Within r²SCAN+rVV10, V3Mo2Cr4 (space group P-3m1) is found to have a density of states within about 0.2 eV of the Fermi level of 0.529 states/eV per atom.
Within DFT (r2SCAN), Fe3Au8 (space group C2/m) (opposite spins on successive (010) layers) is found to have a density of 16.03 g/cm³ and a mean distance to the nearest neighbour of 2.754 Å.
PuAs (space group Fm-3m) was studied in DFT (LDA), where its volume equals 23.2 Å³ per atom.
Experimentally, SnS0.75Se0.25 (alloy, orthorhombic, Pnma) has a smallest direct gap of 1.2 eV (film, UV-Vis transmission). Within DFT (LDA), Sn4S3Se (space group Amm2) (at 6 GPa) is found to have a theoretical band gap of 0.00 eV.
Within DFT (r2SCAN), θ-alumina (space group C2/m) (uniaxial [100] strain of +2.4%) is found to have a hole mass (harmonic mean over directions) of 3.970 m_e, an energy relative to the unstrained cell of 3.449 meV/atom and a uniaxial stress, positive in tension of 5.205 GPa.
TaNbBi2P2 (space group Pm) was studied in mBEEF (remark: doubtful: it includes the strain energy of another functional's geometry), where its formation energy equals -0.08 eV per atom.
Hg4Cd3Se2Te5 (space group R3m) was studied in PET-OMAD-S (machine-learned potential), where its elastic constant C44 equals 10.54 GPa, its Poisson's ratio (Hill average) equals 0.367, its longitudinal speed of sound in a polycrystal equals 2.901 km/s, its transverse speed of sound in a polycrystal equals 1.329 km/s and its elastic Debye temperature equals 139.4 K.
CsAlS2 (space group C2/c) (uniaxial [010] strain of -2.25%) was studied in GLLB-SC, where its electron effective mass equals 0.37 electron masses.
Ru9O10 (space group P-1) was studied in DFT-PBEsol, where its bulk modulus equals 203 GPa.
Within hybrid DFT (HSE06), In5Ga3P4As4 (space group Cm) (+0.5% isotropic strain within the (010) plane) is found to have a theoretical band gap of 0.97 eV.
LaGaO3 (space group Pm-3m) was studied in DFT (LDA), where its formation energy equals -2.98 eV per atom.
Within MACE-MPA-0 (machine-learned potential), MgHf3N4 (space group I4/mmm) is found to have a formation energy of -1.69 eV per atom.